θ-CuGa2: theory against experiment

Lattice constant a: calculated: PBEsol 2.814 Å; PBE 2.857 Å; r²SCAN 2.816 Å; LDA 2.779 Å | expt.: 2.83 Å (tetragonal, cell with 3 atoms)
Lattice constant c: calculated: PBEsol 5.725 Å; r²SCAN 5.744 Å; LDA 5.663 Å; PBE 5.87 Å | expt.: 5.84 Å (tetragonal, cell with 3 atoms); 5.839 Å (diffraction)
Volume: calculated: CHGNet 0.3.0 (machine-learned potential) 16.28 Å³/atom; r²SCAN 15.18 Å³/atom; PET-OMat-S (machine-learned potential) 15.81 Å³/atom; SevenNet-l3i5 (machine-learned potential) 16.83 Å³/atom; PW91 17.4 Å³/atom; r2SCAN+rVV10 14.98 Å³/atom; LDA 14.68 Å³/atom; PBE+D3(BJ) 15.18 Å³/atom; PET-MAD-S 1.6 (machine-learned potential) 15.18 Å³/atom; vdW-DF-cx 15.44 Å³/atom; PBE 16.09 Å³/atom; MACE-MPA-0 (machine-learned potential) 15.78 Å³/atom; PBEsol 15.09 Å³/atom | expt.: 15.59 Å³/atom (diffraction)